DFT results

GGA-PBE predicts that Al1 Cu1 Sn1 (space group I4mm) (in the CuInSn lattice) has a theoretical bandgap energy of 0.0 eV. PET-OMAD-S+D3(BJ) (machine-learned potential) predicts that ordered Na<sub>0.5</sub>Li<sub>0.5</sub>NbO<sub>3</sub> (space group R3) has a volume per atom of 11 Å^3/atom. r²SCAN predicts that CsVSe2O8 (space group P321) has a magnetization M of 0.2 μB per atom. GGA-PBE predicts that Al1 Bi1 O6 Sc2 (space group R3) (in the Sc<sub>2</sub>TiBiO<sub>6</sub> lattice) has an average nearest-neighbor distance of 2.053 angstrom and an average Al-site bond length (6 nearest neighbors) of 2.007 angstrom. PET-OMAD-S (machine-learned potential) predicts that Se1 Sn3 Zr5 (space group P6<sub>3</sub>/mcm) (-1.6% (0001) biaxial strain) has a volume per atom of 21 Å^3/atom. GGA-PBE predicts that C (space group Cmcm) has a lowest optical phonon frequency at Γ (imaginary shown as negative) of 235.7 cm^-1. GGA-PBEsol predicts that ordered GaP<sub>0.2</sub>As<sub>0.8</sub> (space group R3m) has a volume per atom of 22 Å^3/atom. GGA-PBEsol gives Ca2GeO4 (space group P63mc) (remark: doubtful) a directional harmonic mean hole mass ⟨1/m<sub>h</sub>*⟩⁻¹ of 1.869 m_0. MACE-MPA-0 (machine-learned potential) gives Ag4 P2 Sr1 (space group R-3m) an elastic stiffness constant C<sub>44</sub> of 22.16 GPa, a Voigt-Reuss-Hill Poisson ratio ν<sub>VRH</sub> of 0.362, an aggregate compressional wave velocity V<sub>P</sub> of 3.667 km/s, a polycrystalline shear wave velocity of 1.704 km/s and a θ<sub>D</sub> from the mean sound velocity of 209.9 K. GFN1-xTB (tight binding) predicts that ordered W<sub>0.5</sub>Mo<sub>0.5</sub>Se<sub>1.75</sub>Te<sub>0.25</sub> (space group P3m1) (-3% (0001) biaxial strain) has a volume per atom of 18 Å^3/atom. GGA-PBE predicts that TiSi (space group Cmmm) (+0.8% uniaxial strain along [001]) has a volume per atom of 15 Å^3/atom. PBE+U predicts that Au2 Bi1 Eu5 (space group I4/mcm) has a largest atomic spin magnetic moment of 6.810 μB. GGA-PBE predicts that pyrochlore Y<sub>2</sub>Hf<sub>2</sub>O<sub>7</sub> (+0.5% [110] uniaxial strain) (remark: doubtful: the differences between the cells may be largely numerical noise or rounding) has a directional harmonic mean hole mass ⟨1/m<sub>h</sub>*⟩⁻¹ of 0.774 m_0. GGA-PBEsol predicts that ordered In<sub>0.5</sub>Al<sub>0.5</sub>As<sub>0.25</sub>Sb<sub>0.75</sub> (space group Pmm2) (remark: without LO-TO splitting) has a highest optical phonon frequency at Γ of 322 cm^-1. As measured, unstrained O3 Pd1 Sr2 (Immm) has a volume of 15.05 Å³/atom (diffraction). r²SCAN predicts that O3 Pd1 Sr2 (space group Immm) (+2% [001] uniaxial strain) has a volume per atom of 15 Å^3/atom. GGA-PBE gives B1 Ni6 Si2 (space group P-62m) (shear strain of +1.5% between the [1-100] and [11-20] directions) an average DOS within approximately ±0.2 eV of the Fermi level of 0.441 states/eV per atom, an E<sub>strained</sub> − E<sub>unstrained</sub> of 0.614 meV/atom and a stress in shear of 1.253 GPa.